[DFT (PBEsol)] AuCdIn₈ intermetallic (C222, #21): average DOS within approximately ±0.2 eV of the Fermi level = 0.402 states/eV per atom
[DFT-LDA] Li3Sb (Fm-3m): V/N = 16.4 Å³/atom [lab value: volume 17.75 Å³/atom (diffraction)]